Calculated properties

compound	symmetry	method	lattice parameter a [Å]	c-axis lattice parameter [Å]	ρ [g cm⁻³]	average nearest-neighbor distance ⟨d<sub>NN</sub>⟩ [Å]	mean interatomic distance between indium and its 6 nearest neighbouring atoms [Å]	expt.
Ni<sub>2</sub>In<sub>3</sub>	P-3m1	DFT (PBE)	4.440	5.350	8.396	2.652	2.754	a = 4.387, c = 5.295 Å (diffraction)